Ca3Mn2Ge3O12 (I41/a): calculated and measured properties

Volume. Measurements give 11.68 Å³/atom (diffraction). Calculations give 11.74 Å³/atom with r2SCAN+U.

Néel temperature. Measurements give 13 K and 13.5 K (tetragonal garnet). Calculations give 19 K with r2SCAN+U.